Calculated properties

We ran DFT-PBEsol on Sn3S2Se [P-3m1] (on the lattice of Pb3S2Se) and found that its bulk modulus K is 42 GPa.

We ran DFT-PBE on Mo6AlGe [Pm-3] and found that its mean atomic volume is 15.3 Å3/atom.

We ran GFN1-xTB (tight binding) on 2H-SiC [P6_3mc] (-3% axial strain in the [1-100] direction) and found that its mean atomic volume is 11.1 Å3/atom. Measurements on unstrained SiC (P63mc) find a volume of 10.34 Å³/atom (diffraction).

We ran PBE+D3(BJ) on tetradymite-type Sb2SeTe2 and found that its lowest optical phonon frequency at Γ (imaginary shown as negative) is 49.02 cm-1.

When quartz (SiO2) [P3_221] ((0001)-plane biaxial strain: -1.5%) is calculated with MACE-MPA-0 (machine-learned potential), the mean atomic volume is 13.0 Å3/atom. When unstrained SiO2 (P3221) is measured, the volume is 12.57 Å³/atom (diffraction).

When NbMo3S7Se [Pm] ((001)-plane biaxial strain: -3%) is calculated with rev-vdW-DF2, the mean atomic volume is 17.6 Å3/atom.

When LaSbO4 [Cmc2_1] is calculated with DFT-PBE (remark: doubtful), the hole effective mass (harmonic mean over directions) is 1.931 m_0.

We ran SCAN on ZrMoO5 [I4mm] (remark: doubtful: it includes the strain energy of another functional's geometry) and found that its E_form is -2.64 eV per atom.

When Au2NiAg [F-43m] (10 GPa) is calculated with DFT-PBE (remark: doubtful), the average DOS within approximately ±0.2 eV of the Fermi level is 0.475 states/eV per atom.

When Hf3Si3N8 [P-6] is calculated with MACE-MPA-0 (machine-learned potential), the mean atomic volume is 13.4 Å3/atom.

When In5GaP6 [P-4m2] (+2% uniaxial strain along [001], other dimensions held) is calculated with r2SCAN+rVV10, the calculated E_gap is 1.03 eV.

We ran DFT (LDA) on GeC [P3m1] and found that its C33 is 491.9 GPa, its C44 is 146.4 GPa, its Poisson's ratio (Voigt–Reuss–Hill average) is 0.166, its empirical-model Hv is 25.63 GPa, its polycrystalline P-wave velocity is 8.305 km s⁻¹ and its transverse sound velocity vt of the polycrystalline aggregate is 5.254 km s⁻¹.